Simulation summary

BEEF-vdW predicts that Cu2ZnSiO4 [C2/m, #12] has a mean atomic volume of 10.9 Å3/atom. PET-OMAD-S (machine-learned potential) gives AgCuAl2Te4 [I-4, #82] a mean atomic volume of 28.5 Å3/atom. DFT-LDA predicts that AlBAs2 [P-4m2] (-1.6% uniaxial strain along [001]) has a mean atomic volume of 17.5 Å3/atom. PET-MAD-S 1.6 (machine-learned potential) predicts that Ta2WB2 [P4/mbm, #127] has a mean atomic volume of 12.2 Å3/atom. DFT (r2SCAN) predicts that monoclinic gallium sesquioxide ((100) biaxial strain, ε = +1.2%) has a mean atomic volume of 10.6 Å3/atom. When unstrained Ga2O3 (C2/m) is measured, the volume is 10.44 Å³/atom (273 K, diffraction). DFT (r2SCAN) gives AlSnO3 [P-31m] a mean atomic volume of 13.8 Å3/atom. DFT (PBEsol) predicts that ScVO4 [P2/c] (at 12 GPa) has a mean atomic volume of 9.4 Å3/atom. Experiment gives ScVO4 (I41/amd) at ambient pressure a volume of 11.79 Å³/atom (296 K, diffraction). r2SCAN+D3(BJ) predicts that AuAsS [Cm, #8] has a mean atomic volume of 20.4 Å3/atom. DFT (r2SCAN) gives CaWS4 [I41/a, #88] a mean atomic volume of 24.4 Å3/atom. DFT (PBEsol) predicts that TiHfGaAl [Pmmm] has a mean atomic volume of 16.7 Å3/atom. DFT (r2SCAN) predicts that Ba3O2S [P-3m1, #164] has a mean atomic volume of 24.7 Å3/atom. DFT (PBEsol) gives ordered SrS0.25Se0.75 [Pmmm, #47] a mean atomic volume of 29.0 Å3/atom. PET-OMAD-S (machine-learned potential) gives Ba2AuP [R3m, #160] a mean atomic volume of 35.1 Å3/atom. r2SCAN+D3(BJ) gives TeSe2 [R-3m, #166] ((0001) biaxial strain, ε = +2%) a mean atomic volume of 28.5 Å3/atom. DFT (r2SCAN) predicts that cadmium carbodiimide [R-3m, #166] ((0001) biaxial strain, ε = +1%) has a mean atomic volume of 13.4 Å3/atom. Measurements on unstrained CdCN2 (R-3m) find a volume of 13.10 Å³/atom (diffraction). DFT (r2SCAN) predicts that Nb3W [Pm-3n, #223] has a mean atomic volume of 17.8 Å3/atom. r2SCAN+rVV10 gives Mo3Te2SSe3 [Cm] a mean atomic volume of 22.0 Å3/atom. DFT (PBEsol) gives TiMo5 [Cmmm, #65] a mean atomic volume of 15.3 Å3/atom. optB88-vdW predicts that ordered Ta0.25Nb0.75Mo [Pmmm, #47] has a mean atomic volume of 16.9 Å3/atom. PET-OMat-S (machine-learned potential) predicts that WInO4 [C2/m] (remark: doubtful: it relaxed to a cell whose proportions differ from the given one's by over 8%) has a mean atomic volume of 12.7 Å3/atom. MACE-MPA-0 (machine-learned potential) gives strontium zirconium trioxide [P63/mmc, #194] a mean atomic volume of 15.3 Å3/atom. When SrZrO3 (Pnma) is measured, the volume is 13.79 Å³/atom (diffraction). AM05 gives Nb2CuC MAX phase a mean atomic volume of 13.8 Å3/atom. DFT (PBEsol) predicts that W3MoN4 [P3m1] has a mean atomic volume of 11.5 Å3/atom. SG4 gives HgCu4 [I4/m, #87] (-2% [110] uniaxial strain) a mean atomic volume of 13.1 Å3/atom. DFT (r2SCAN) predicts that TiPtZn [P-3m1, #164] has a mean atomic volume of 15.2 Å3/atom. DFT (PBEsol) gives GaBNSb [P3m1] (+1.2% biaxial strain in the (0001) plane) a mean atomic volume of 15.2 Å3/atom. WC predicts that PbTe3 [P4/mmm, #123] has a mean atomic volume of 32.2 Å3/atom. r2SCAN+SOC predicts that Pd3PtAg2S6 [P-3m1, #164] (at 8 GPa) has a mean atomic volume of 16.9 Å3/atom. DFT (PBEsol) predicts that ZnGaAsS [R3m, #160] has a mean atomic volume of 21.0 Å3/atom. DFT (r2SCAN) predicts that CaMgAgAu [Cm] has a mean atomic volume of 22.4 Å3/atom. DFT (r2SCAN) gives LaAuAl [C2/m] a mean atomic volume of 25.4 Å3/atom. HSE03 predicts that Ti4GaSn [P-6m2] has a mean atomic volume of 17.0 Å3/atom.